ZrFeSb (P63mc) by hybrid DFT (HSE06) → magnetic moment 0.63 μB/atom
W2FeB2 (P4/mbm), uniaxially strained by +0.5% along [001] by DFT (PBEsol) → magnetic moment 0.33 μB/atom
calcium squarate (I41/amd) by hybrid DFT (HSE06) → unit-cell parameter a 6.936 Å, c-axis lattice parameter 10.24 Å, mass per unit volume 2.050 g/cm3, average nearest-neighbor distance 1.367 Å; vs measured: a = 6.878, c = 10.201 Å (SrADC type, tetragonal, 300 K, X-ray diffraction)
HfV6Mn2 (C2/m) by DFT (r2SCAN) → Debye temperature from elastic wave velocities 369.1 K
Hf3Ti3Ni4Zn2 (I4mm), I4mm ordered phase, 44% dissimilar pairs by DFT (r2SCAN) → heat of formation -0.29 eV/atom
Sr2LuO3F (P4/nmm) by hybrid DFT (HSE06) → calculated electronic band gap 4.60 eV
Au8In2SnPbSb4 (Cmmm) by DFT (PBEsol) → heat of formation -0.08 eV/atom
Cs2K4I5Br (Amm2) by DFT (PBEsol) → volume 46.9 Å³ per atom
Ti4Ru8SnGe3 (Pm-3m) by DFT (PBEsol) → heat of formation -0.68 eV/atom
C4H12Pb (Pnma) by DFT (LDA) (remark: doubtful) → hole eff. mass (directional harmonic avg.) 4.508 m0
Cu3Fe2Co (Pm) by mTASK → density of states N(E) averaged over approximately E_F ± 0.2 eV 0.520 states/eV per atom, spin polarization near E_F -49.08 %, largest atomic spin magnetic moment 2.925 Bohr magnetons
PbCdSe2 (P4/mmm) by MACE-MPA-0 (machine-learned potential) → heat of formation -0.20 eV/atom